{"formula": "Ga4Sn", "sg": "No. 166", "xc": "r²SCAN+rVV10", "current spin polarization P (majority minus minority) [%]": 0.00, "root mean square Fermi velocity [10⁵ m/s]": 14.52, "smallest principal value of the plasma frequency tensor [eV]": 8.80, "bulk resistivity times mean free path, ρ_0λ [10⁻¹⁶ Ω m²]": 7.1, "resistivity × electron MFP, best axis [10⁻¹⁶ Ω m²]": 6.3, "(ρλ)_max (worst axis) [10⁻¹⁶ Ω m²]": 9.3}
{"formula": "MgS3Te", "sg": "No. 173", "xc": "HSE06", "theoretical minimum direct band gap [eV]": 3.03, "theoretical band gap including spin-orbit coupling [eV]": 2.81}
{"formula": "Cd5Cs4Cu2S8", "sg": "No. 5", "case": "temperature: 300", "xc": "Boltzmann equation in the hybrid HSE06", "direction-averaged lattice thermal conductivity κ_lat at 300 K from the HSE06 phonon BTE [W m-1 K-1]": 0.45, "lattice thermal conductivity along the least conductive direction at 300 K (BTE, HSE06) [W m-1 K-1]": 0.35, "max-to-min anisotropy ratio of the phonon thermal conductivity at 300 K from HSE06 BTE calculations": 1.48, "HSE06 average phonon linewidth-to-frequency ratio at 300 K [%]": 5.4, "relative coherence contribution to the lattice thermal conductivity at 300 K (HSE06) [%]": 38}
{"formula": "GaGeNi2", "sg": "No. 225", "case": "spin-orbit: if heavy", "xc": "r²SCAN", "logarithmic moment ω_log of the Eliashberg spectral function at the r2SCAN level, after any spin-orbit correction [meV]": 10.2, "London magnetic penetration depth of the defect-free crystal (r2SCAN plus any SOC correction) [nm]": 42, "clean-limit coherence length (r2SCAN, with any SOC correction) [nm]": 124, "spread of the SC gap Δ(k) over the FS (r2SCAN, incl. any SOC correction) [%]": 43, "λ⟨ω²⟩ (r2SCAN, with any SOC correction) [meV²]": 133}
{"formula": "BiPb2", "sg": "No. 164", "xc": "r²SCAN", "calculated density [g/cm^3]": 11.02, "E_hull (compound itself excluded from the hull) [meV/atom]": 84, "cohesive energy (E_coh) [eV/atom]": 2.55, "total DOS at the Fermi energy [per eV per atom]": 0.54}
{"formula": "CrLiO6Te2", "sg": "No. 143", "xc": "a learned potential, harmonic, on a structure that the potential relaxed and DFT didn't", "frequency of the softest zone-centre optic mode with a machine-learning interatomic potential (negative when imaginary) [1/cm]": 104, "MLIP highest zone-center phonon frequency without the non-analytical correction [1/cm]": 862, "lowest cell-doubling zone-boundary phonon frequency (MLIP, imaginary modes shown as negative) [1/cm]": 39, "MLIP minimum phonon frequency ω_min (negative if imaginary, otherwise 0) [1/cm]": 0, "maximum phonon frequency (machine-learning potential) [1/cm]": 889, "MLIP-predicted mean phonon wavenumber [1/cm]": 368}
{"formula": "B4ScW", "sg": "No. 55", "xc": "r²SCAN", "E_hull (compound itself excluded from the hull) [meV/atom]": 117}
{"formula": "Hf3SnO8", "sg": "P-43m", "xc": "PBEsol, of the electrons alone, at long wavelengths", "n": 2.281, "double refraction": 0.000}
{"formula": "O4PtV", "sg": "No. 12", "case": "temperature: 300", "xc": "Boltzmann equation in PET-OMat, on a structure that the potential relaxed and DFT didn't", "remark": "without scattering by spins", "mean phonon thermal conductivity κ_ph at 300 K from the Peierls-Boltzmann equation with a learned interatomic potential [W m-1 K-1]": 33.40, "highest principal lattice thermal conductivity at 300 K from the Peierls–Boltzmann equation with a machine-learned force field [W m-1 K-1]": 66.05, "LTC in the most thermally resistive direction at 300 K from the phonon Boltzmann equation with MLIP force constants [W m-1 K-1]": 10.70, "lattice thermal conductivity anisotropy ratio κ_max/κ_min at 300 K (BTE, machine-learned potential)": 6.17, "direction-averaged LTC in the isotopically pure limit at 300 K (MLP-based phonon BTE) [W m-1 K-1]": 33.60, "a-axis lattice thermal conductivity at 300 K (BTE, machine-learned potential) [W m-1 K-1]": 20.73}
{"formula": "ε-GaSe", "observed": "electronic permittivity 7.45 (in the basal plane, infrared channel spectra)", "xc": "r²SCAN", "high-frequency dielectric constant ε_∞ (r2SCAN)": 7.20}
{"formula": "In3Te", "sg": "R-3m", "xc": "r²SCAN+rVV10", "calculated density [g/cm^3]": 6.81, "E_hull (compound itself excluded from the hull) [meV/atom]": 48, "cohesive energy (E_coh) [eV/atom]": 2.78, "total DOS at the Fermi energy [per eV per atom]": 0.38}
{"formula": "KTaTe2", "sg": "P63/mmc", "xc": "r²SCAN+rVV10", "bulk modulus K [GPa]": 52}
{"formula": "F4OW", "sg": "No. 87", "case": "(231) surface plane", "xc": "r²SCAN+U+rVV10", "surface formation energy [J/m²]": 0.1}
{"formula": "Fe2CrWN4", "sg": "Cmcm", "xc": "r²SCAN", "energy of the lowest non-ferromagnetic order relative to the ferromagnetic state [meV per magnetic atom]": -222}
{"formula": "Hg2O7Ta2", "sg": "No. 227", "observed": "band gap 1.8 eV", "xc": "HSE06", "theoretical minimum direct band gap [eV]": 2.68, "theoretical band gap including spin-orbit coupling [eV]": 2.00, "calculated density [g/cm^3]": 10.12, "E_hull (compound itself excluded from the hull) [meV/atom]": -16}
{"formula": "In3AsS2", "sg": "Immm", "xc": "r²SCAN", "root mean square Fermi velocity [10⁵ m/s]": 9.55, "a-axis plasma frequency [eV]": 4.67, "ω_p,b [eV]": 6.38, "intraband plasma frequency for c-axis polarisation [eV]": 4.40}